With revTPSS, we obtain for VRu (P4/mmm, No. 123) a V/N of 13.2 A^3/atom. In the lab, it shows a volume of 13.55 Å³/atom (diffraction).
With r2SCAN meta-GGA, we obtain for Li2AgBiF6 (R3, No. 146) a V/N of 11.8 A^3/atom.